First-principles data

Crystal, Space group, observed, Method, Computed least direct gap [eV]
La2MoO6, I-42m, "band gap = 3.65 eV (powder, absorption edge from reflection spectrum)", PBE, 3.68